crystal  space group  system  method  remark  atomic volume [Å³ per atom]  experiment
K$_2$AlTlTe$_4$  I$\bar{4}$2m  -  DFT-LDA  -  31.3  -
K2PbHfTe4  P2/m, no. 10  at 0.5 gigapascals  r2SCAN meta-GGA  -  34.7  -
HfTiNi$_3$W  R3m  -  MS1  -  13.9  -
magnesium germanium nitride  I$\bar{4}$2d  (110) plane strained biaxially by -3.6%  r2SCAN meta-GGA  -  11.2  -
nickel germanide  P4/nmm  (110) plane strained biaxially by -1.5%  HSE06 hybrid DFT  -  12.6  unstrained NiGe (Pnma): volume = 13.40 Å³/atom (diffraction)
YSc$_2$Ga$_2$N$_5$  I4/mmm  -  HSE06 hybrid DFT  -  11.4  -
NiSiP  F-43m  -  DFT (PBEsol)  -  13.5  -
WRuN$_2$  P3m1  -  HISS+SOC  doubtful: it relaxed to a cell whose proportions differ from the given one's by over 8%  11.5  -
Pb$_2$CdSn$_2$S$_5$  R$\bar{3}$m  (0001) plane strained biaxially by +1.5%  WC  -  24.4  -
NaS  P-1  -  DFT (PBEsol)  -  24.0  NaS (R-3m): volume = 26.23 Å³/atom (diffraction)
ordered CdS$_{0.5}$Te$_{0.5}$  R3m  -  PET-OMAD-S (machine-learned potential)  -  29.2  -
Te2As2S  R-3m  at 1 GPa  r²SCAN+D3(BJ)  -  24.7  -
ordered ScTe$_{0.5}$Se$_{0.5}$  R$\bar{3}$m  -  SCAN  -  22.8  -
RbHgAlF$_6$  P312  -  N12  -  17.5  -
Cu$_4$As  I4/m  -2.4% uniaxial deformation along [110]  DFT (PBEsol)  -  12.2  -
SrPb2Bi  P4/mmm  -0.8% biaxial strain in the (110) plane  DFT (PBEsol)  -  30.3  -
La$_2$Al$_3$Si  Pmm2  -  SevenNet-0 (machine-learned potential)  -  24.0  -
Hf3VCN3  Pmmm  -  r2SCAN meta-GGA  doubtful  11.4  -
KInGe  P-6m2  -  PBEsol+D3(BJ)  -  29.9  -
CSi$_2$  C2/m  -  DFT (PBEsol)  -  13.1  -
SrMgAu$_2$Si$_2$  P$\bar{3}$m1  -  r²SCAN+SOC  -  20.2  -
AgGaCl$_3$Br  P1  -  DFT-LDA  -  25.6  -
CaAl$_2$Bi$_2$  R$\bar{3}$m  -  r2SCAN meta-GGA  -  30.4  -
TlInRuH$_6$  P312  -  MACE-MPA-0 (machine-learned potential)  -  12.9  -
W$_2$Nb$_5$  R$\bar{3}$m  -  r2SCAN meta-GGA  -  17.2  -
Mo$_2$Cu$_3$Ni  P$\bar{6}$m2  -  r2SCAN meta-GGA  -  13.0  -
Mg$_2$Y$_2$AgAu$_3$  I4mm  -  TM  -  20.1  -
BaLaPd$_2$P$_2$  P$\bar{3}$m1  at 1.5 GPa  HSEsol+SOC  -  21.6  -
dihafnium sulfide  P6$_3$/mmc  (0001) plane strained biaxially by +1.5%  rSCAN  -  19.7  -
PdCo8  I4/mmm  -  HSEsol  doubtful: the cells may be in different spin or electronic states, so their differences needn't come from the stated change  11.4  -
NbNi$_3$  Pm$\bar{3}$m  -  MACE-MPA-0 (machine-learned potential)  -  12.6  NbNi3 (Pmmn): volume = 12.32 Å³/atom (diffraction)
In$_2$Al$_5$Sb$_4$As$_3$  R3m  at 2 GPa  LC-ωPBE+SOC  -  26.1  -